Calculated properties

- monoclinic sodium hexafluoroscandate, +2% biaxial strain in the (001) plane, other dimensions held: PBEsol mean distance to the nearest neighbour 2.109 Å, shortest distance from Sc to its first shell of neighbours 2.018 Å, longest distance from Sc to its first shell of neighbours 2.033 Å
- SnWO$_{5}$ (space group I4mm): PBEsol calculated band gap 2.2 eV
- Li$_{2}$MnCoP$_{2}$ (space group P$\bar{4}$m2), -1% biaxial strain in the (001) plane: MACE-MPA-0 (machine-learned potential) (remark: without LO-TO splitting) top optical phonon 354 cm⁻¹
- Ti4CN3 (space group C2/m), +1.6% uniaxial strain along [100], other dimensions held: PBEsol mean distance to the nearest neighbour 2.114 Å, shortest distance from C to its first shell of neighbours 2.106 Å, longest distance from C to its first shell of neighbours 2.119 Å
- Ti6GaPb (space group Pm-3): PBE density of states within about 0.2 eV of the Fermi level 1.425 states/eV per atom, spin polarisation near the Fermi level 8.66 %, largest spin moment on one atom 0.053 μB
- h-boron nitride (space group P6$_{3}$/mmc), -1.2% uniaxial strain along [11-20]: LDA volume 9 Å³ per atom [measured: unstrained BN (P63/mmc): volume 9.04 Å³/atom (diffraction)]
- HfTiSe$_{2}$Te$_{2}$ (space group P3m1): LDA (remark: doubtful) density of states within about 0.2 eV of the Fermi level 0.294 states/eV per atom
- niobium phosphide (NbP) (space group P6$_{3}$/mmc), started as wurtzite: r²SCAN (remark: doubtful: it includes the strain energy of another functional's geometry) energy of formation -0.7 eV per atom
- CdHgSeTe (space group P3m1), -0.5% uniaxial strain along [0001]: r²SCAN energy relative to the unstrained cell 0.161 meV/atom, uniaxial stress, positive in tension -0.270 GPa
- Ba$_{2}$ZrTiO$_{6}$ (space group P4/mmm), +3.6% shear strain between [100] and [001]: HSE03 calculated smallest direct gap 3.128 eV
- alpha-germanium nitride, -2.4% biaxial strain in the (0001) plane: PBE mean in-plane stress, positive in tension -8.309 GPa
- Zr$_{3}$Ti$_{4}$N$_{7}$ (space group C2/m): optB88-vdW density of states within about 0.4 eV of the Fermi level 0.413 states/eV per atom
- SiSn (space group Pm$\bar{3}$m): r²SCAN volume 21 Å³ per atom
- KLa$_{2}$VO$_{6}$ (space group C2/m): r²SCAN largest spin moment on one atom 0.000 μB
- ZnAl2Se4 (space group Fd-3m): PET-OMAD-S (machine-learned potential) volume 21 Å³ per atom [measured: ZnAl2Se4 (I-4): volume 23.58 Å³/atom (diffraction)]
- ScGaN$_{2}$ (space group P4/mmm): PBEsol volume 10 Å³ per atom
- Al$_{2}$SeS, two-dimensional (2D) nanosheet, +3% biaxial strain in its plane: PBEsol (remark: without LO-TO splitting) top optical phonon 459 cm⁻¹
- Ga$_{2}$NAs (space group P3m1): PBE volume 17 Å³ per atom
- Zn$_{2}$SbI (space group P$\bar{6}$m2): revPBE density of states at the Fermi level 0.311 states/eV per atom, mean Fermi velocity 5.967 10⁵ m/s
- CsReS$_{4}$ (space group I4$_{1}$/amd): MACE-MPA-0+D3(BJ) (machine-learned potential) shear modulus (Hill average) 8.28 GPa, Young's modulus (Hill average) 21.77 GPa, elastic constant C11 31.04 GPa, elastic constant C12 9.95 GPa, elastic constant C13 14.22 GPa, elastic constant C33 40.80 GPa
- Gd3Ni7BC (space group P63/mmc): PBE+U energy of formation -0.3 eV per atom
- Sc$_{2}$AgAl (space group F$\bar{4}$3m): AM05 density of states within about 0.2 eV of the Fermi level 1.377 states/eV per atom, mean Fermi velocity 1.548 10⁵ m/s
- GaB$_{4}$P$_{4}$As (space group R3m): SevenNet-0 (machine-learned potential) bulk modulus 124 GPa
- Ba$_{2}$PbHfO$_{6}$ (space group P4/mmm): r²SCAN (remark: doubtful) hole mass (harmonic mean over directions) 1.216 m_e